First-principles data

## Al5GaAs4Sb2 [P1, No. 1], (100)-plane biaxial strain: -2%
GGA-PBE results
orientationally averaged effective hole mass (harmonic average): 0.188 mₑ
total energy per atom referenced to zero strain: 8.291 meV atom⁻¹
average of the two in-plane principal stresses (tension taken as positive): -2.602 GPa

## Ga2SbI [P-6m2]
PET-MAD-S 1.6 (machine-learned potential) results
remark: doubtful: it includes the strain energy of another functional's geometry
E_f: -0.1 eV/atom

## HgFeAl4S8 [F-43m, No. 216]
GGA-PBEsol results
lattice constant a: 10.11 angstrom
density: 3.994 g/cm3
average nearest-neighbour interatomic distance: 2.374 angstrom

## Fe3Ni5Zn2 [P4/mmm, No. 123], (001)-plane biaxial strain: +1.5%
GGA-PBE results
ε⊥ (normal to the (001) plane): -1.769 %

## AuInSn2 [P-3m1]
PET-OMAD-S (machine-learned potential) results
isotropic shear modulus μ (Hill approximation): 11.21 GPa
modulus of elasticity (Hill average): 31.16 GPa
stiffness matrix element C11: 68.02 GPa
stiffness matrix element C12: 44.69 GPa
stiffness matrix element C13: 38.11 GPa
stiffness matrix element C33: 54.36 GPa

## A7 Sb
GGA-PBEsol results
lattice constant a: 4.325 angstrom
length of lattice vector c: 11.04 angstrom
density: 6.784 g/cm3
average nearest-neighbour interatomic distance: 2.933 angstrom
shortest bond length from Sb to its first coordination sphere: 2.933 angstrom
maximum first-shell Sb–neighbour separation r_max: 3.289 angstrom
measured: a = 4.31, c = 11.279 Å (arsenic structure, 299 K, X-ray diffraction), density 6.69 g/cm³ (grey)

## ordered ScVGe0.5Si0.5 [P4mm, No. 99], +2% uniaxial strain parallel to [100]
GGA-PBE results
V/N: 17 Å³/atom

## VSeO4 [P21/c], spins ferromagnetic
PBE0 results
calculated E_gap: 4.0 eV

## ordered Cd0.5Hg0.5Te [P3m1, No. 156]
DFT-LDA results
V/N: 34 Å³/atom

## NiSi [Pnma, No. 62], at the lattice parameters of PtSi
GGA-PBEsol results
N(E) within ~0.4 eV of EF: 0.406 states/eV per atom

## NaCrO2 [R-3m]
GGA-PBEsol results
calculated E_gap: 0.0 eV

## hexagonal BaVSe3, FM
GGA-PBE results
E_f: -1.2 eV/atom

## HfW3Si8 [Cmmm, No. 65]
PET-OMAD-S (machine-learned potential) results
remark: without LO-TO splitting
maximum zone-center phonon frequency (no LO-TO splitting): 395 cm⁻¹

## Al2NP [P3m1, No. 156], (10-10) plane strained biaxially by +2.4%, remaining dimensions unchanged
GGA-PBEsol results
total energy per atom referenced to zero strain: 14.41 meV atom⁻¹
average of the two in-plane principal stresses (tension taken as positive): 6.232 GPa

## LuGaPAs [Pmm2], -0.8% biaxial strain in the (010) plane
GGA-PBEsol results
remark: doubtful: the gap is so narrow that the bands may be crossed or inverted
calculated E_gap: 0.1 eV

## FeB2 [Pnma, No. 62], (010) plane strained biaxially by +2%, remaining dimensions unchanged
r²SCAN results
remark: without LO-TO splitting
maximum zone-center phonon frequency (no LO-TO splitting): 929 cm⁻¹

## SrMnPb2 [P4/nmm, No. 129]
GGA-PBEsol results
magnetic moment per atom: 0.0 μ_B/atom

## WSeTe [P63mc, No. 186]
MACE-MPA-0+D3(BJ) (machine-learned potential) results
V/N: 22 Å³/atom

## GeSi5C5Sn [P3m1, No. 156], (0001)-plane biaxial strain: +2.4%
rev-vdW-DF2 results
V/N: 14 Å³/atom

## sodalite-type MgO
HSE06@PBE results
calculated E_gap: 4.4 eV
measured: MgO (phase not stated): band gap 7.8 eV (bulk value, approximate)

## Cu2Ti3TeP6O24 [R3, No. 146], (0001) plane strained biaxially by +3%, remaining dimensions unchanged
r²SCAN results
calculated E_gap: 0.8 eV

## FeCoNi2 [Fm-3m, No. 225]
EAM (force field) results
V/N: 11 Å³/atom

## W3HfSe6Te2 [P3m1, No. 156]
PBE+D3(BJ) results
N(E) within ~0.4 eV of EF: 0.143 states/eV per atom

## Cd2As3I [C2/c, No. 15], (001)-plane biaxial strain: +3%
GGA-PBEsol results
lattice constant a: 8.660 angstrom
b-axis length: 9.855 angstrom
length of lattice vector c: 7.801 angstrom
density: 5.863 g/cm3
average nearest-neighbour interatomic distance: 2.617 angstrom
shortest bond length from As to its first coordination sphere: 2.431 angstrom
measured: Cd2As3I (C2/c): a = 8.436, b = 9.594, c = 7.952 Å (diffraction structure refinement, on the paper's own axes)